Nb2O5 (niobium pentoxide) (No. 59); HSE06@PBE; computed smallest direct gap 4.957 eV [measured: Nb2O5 (orthorhombic, Pbam): band gap 3.5 eV]
KH2PO3Te (No. 8), Si(P) center, 1 in 4; SevenNet-l3i5 (machine-learned potential); substitution energy -1.52 eV
(010) MgZn3O4 surface (No. 38), 11.9 Å film; MACE-MPA-0+D3(BJ) (machine-learned potential); surface energy 2.61 J/m2
(10-10) Zr3Ru3VSi2 surface (No. 189), 22.9 Å film; r²SCAN; work function 3.45 eV
VSb2 (I4/mcm), (101) surface, 8.4 Å film; GGA-PBEsol; density of states within about 0.2 eV of the Fermi level 0.812 states/eV per atom
spinel cadmium aluminate; SCAN (remark: doubtful: it includes the strain energy of another functional's geometry); formation energy -2.77 eV/atom [measured: formation enthalpy -1917 kJ/mol (298 K, Kubaschewski's thermochemical tables)]
(0001) EuCd2As2 surface (No. 164), 14.5 Å film; GGA-PBE; mean distance to the nearest neighbour 2.794 Å; distance between the film's outermost nuclei 12.13 Å; shortest distance between two atoms 2.668 Å
MoTiC2 (P-6m2), (11-20) surface, 7.1 Å film; RPBE; density of states within about 0.2 eV of the Fermi level 0.541 states/eV per atom
BiSbTe3 (No. 12), 2D form, 2 layers; r2SCAN+D3(BJ); ionization potential 4.90 eV
(100) NbSiAs surface (No. 129), 5.3 Å film; PET-MAD-S 1.6 (machine-learned potential); surface energy 2.10 J/m2
TaNb2N3 (P-62m), (10-10) surface, 8.9 Å film; r2SCAN+rVV10; density of states within about 0.2 eV of the Fermi level 0.287 states/eV per atom
Ti2Ta2C3 (No. 160), neutral V(C) center (site 3 of 3), 28-atom cell, from the pure elements; GGA-PBE (remark: doubtful: it includes the strain energy of another functional's geometry); formation energy 0.69 eV
InGaSeTe (No. 160), 2D form, 3 layers; PBE+D3(BJ); cleavage energy 0.34 J/m2
spinel germanium nitride, neutral V(Ge) center (4-fold site), 28-atom cell; HSE06@PBE (remark: doubtful); computed widest gap near the Fermi level 1.280 eV
InGaAlAs3 (P3m1); PET-OMat-S (machine-learned potential); shear modulus (Hill average) 32.63 GPa; Young's modulus (Hill average) 82.11 GPa; elastic constant C11 104.0 GPa; elastic constant C12 34.94 GPa; elastic constant C13 28.26 GPa; elastic constant C33 118.5 GPa
SbScSeTe2 (No. 160), 2D form, 1 layer; LDA; cleavage energy 0.40 J/m2
In6PAs5 (No. 156), neutral V(As) center (site 2 of 5), 36-atom cell; r²SCAN; computed gap between filled and empty levels 0.000 eV
Pb5SSe2Te2 (R3m); RPBE; computed band gap 0.51 eV
triclinic CaGe2O5; r²SCAN; volume 11.4 Å³/atom [measured: volume 11.35 Å³/atom (diffraction)]
Sb2Se3 (Pnma), sheet, 4 layers; PET-OMat-S+D3(BJ) (machine-learned potential); cleavage energy 0.53 J/m2
(010) Al3PAs2 surface (No. 9), 17.9 Å film; SCAN; electron affinity 4.46 eV
TiCu2, (001) thin film, about 9 Å thick (on the ordered crystal's own axes), with Co for the outermost Cu; GGA-PBEsol; mean distance to the nearest neighbour 2.353 Å; height between the outermost atoms 6.658 Å; distance from a replaced site to the nearest atom of the rest of the film 2.263 Å
(11-20) CdZrCSe surface (No. 156), 8.0 Å film; GGA-PBE; surface energy -0.17 J/m2
Ge2SSe (No. 26), 2D form, 4 layers; GLLB-SC; hole mass (harmonic mean over directions) 0.470 m_e